First-principles data

B2Ga4PSb5 [P1] | LDA | mean distance from Sb to its nearest neighbour 2.289 Å
(001) CoSiTi surface [Pnma], 10.3 Å film | PBE | mean distance to the nearest neighbour 2.369 Å | distance between the film's outermost nuclei 9.035 Å | shortest distance between two atoms 2.248 Å
C5Si3 [Cm], nanosheet, 1 layer | HSE06@PBE (remark: doubtful) | electron affinity 3.79 eV
(0001) GaInO3 surface [R-3], 14.1 Å film | PBEsol | surface energy 1.19 J/m2
4Hb-TaSe2 [P63/mmc], sheet, 4 layers | PBE+D3(BJ) | density of states within about 0.2 eV of the Fermi level 0.625 states/eV per atom
ordered In0.75Ga0.25N [P6_3mc], neutral O_{i}, 32-atom cell, from the pure elements | PBEsol (remark: doubtful: it includes the strain energy of another functional's geometry) | formation energy 1.19 eV
Ba2ZrSnO6 [P4/mmm] | PBEsol | computed band gap 1.87 eV [experiment: BaZr0.5Sn0.5O3 (alloy, Pm-3m): band gap = 4.2 eV (UV-vis diffuse reflectance at room temperature)]
Li3As (lithium arsenide) [P6/mmm], (11-20) face, 6.8 Å film | PBEsol (remark: doubtful: it includes the strain energy of another functional's geometry) | surface energy 0.59 J/m2
CaGe2Pd2 [I4/mmm] | r2SCAN | density of states within about 0.2 eV of the Fermi level 0.506 states/eV per atom
In2Al3As5 [Cm], S substituting for As (site 2 of 3), 1 in 15 | rev-vdW-DF2 (remark: doubtful) | substitution energy -0.14 eV
GeSb2S2Te2 [R3m], sheet, 1 layer | HSE06 (remark: doubtful) | electron affinity 4.71 eV
Cd2PI [P3m1], neutral Cd vacancy (4-fold site), 36-atom cell | PBE | largest shift of a host atom 0.421 Å
GePd3Pt3Si2 [Pm] | PBE | density of states within about 0.4 eV of the Fermi level 0.202 states/eV per atom
ordered YCI0.5Br0.5, Cl_{Br} in a sheet, 1 in 4 | LDA (remark: doubtful) | work function 4.58 eV
A15 trichromium silicide | PBE | density of states within about 0.4 eV of the Fermi level 0.710 states/eV per atom
(001) In2MoO6 surface [P4_2/mnm], 19.3 Å film | PBEsol0 | ionization potential 5.89 eV
rock-salt SrS [Fm-3m], (110) surface, 6.4 Å film | PBE0@PBE | ionization potential 4.83 eV
SeTaTe [P-6m2], Bi_{Ta} (next to 6 Te), 1 in 8 | rev-vdW-DF2 | density of states within about 0.4 eV of the Fermi level 0.665 states/eV per atom
AlAs3GaIn [P1], Ge_{Al} (site 1 of 2), 1 in 4 | r2SCAN | computed widest gap near the Fermi level 0.223 eV | computed gap between filled and empty levels 0.000 eV
GeSiO3 [R-3], sheet, 2 layers | rev-vdW-DF2 | mean distance to the nearest neighbour 1.827 Å | height between the outermost atoms 10.71 Å | mean spacing of the layers 6.639 Å
PbO-type iron(II) telluride, nanosheet, 1 layer | LDA (remark: doubtful) | density of states within about 0.2 eV of the Fermi level 0.724 states/eV per atom | spin polarisation near the Fermi level -19.77 %
Mg2ZnAl2Si3N8 [Pm] | PBEsol | density 3.594 g/cm³ | mean distance to the nearest neighbour 1.812 Å | lattice constant a 5.520 Å | lattice constant b 3.059 Å | lattice constant c 9.978 Å | β of the conventional cell 92.65 °
Cd5HgS6 [Cm], neutral V_{Cd} (site 1 of 5), 24-atom cell, from the pure elements | PET-OMat-S+D3(BJ) (machine-learned potential) | formation energy 3.89 eV
O4TiV [Cmcm] | PBE (remark: doubtful) | largest spin moment on one atom 0.385 μB
SnO (tin monoxide), neutral V_{Sn} in a sheet, 36-atom cell | PBE | height between the outermost atoms 2.429 Å | mean outward shift of the defect site's first shell of neighbours 0.294 Å | largest shift of a host atom 0.298 Å
rhombohedral graphite (C) [R-3m], sheet, 2 layers | LDA | cleavage energy 0.14 J/m2
pyrite-type palladium diselenide, neutral Se_{Pd}, 24-atom cell, Pd-rich | PBE (remark: doubtful: it includes the strain energy of another functional's geometry) | formation energy 2.77 eV
Al2In2P2AsSb [Pm] | revTPSS | volume 25.8 Å³/atom
LaFeO3 (lanthanum ferrite) [R-3c] | PBEsol | volume 11.2 Å³/atom [experiment: LaFeO3 (Pnma): volume = 12.14 Å³/atom (275 K, diffraction)]
(11-20) PbSSnTe surface [R3m], 11.0 Å film | PBE | electron affinity 3.92 eV
(10-10) ordered Sn0.5Ge0.5 surface [P6_3mc], 7.5 Å film, hydrogen-capped | PBEsol | electron affinity 3.73 eV
AgLi2Sn [F-43m], Pd_{Ag}, 1 in 8 | PW91 | density of states within about 0.4 eV of the Fermi level 0.269 states/eV per atom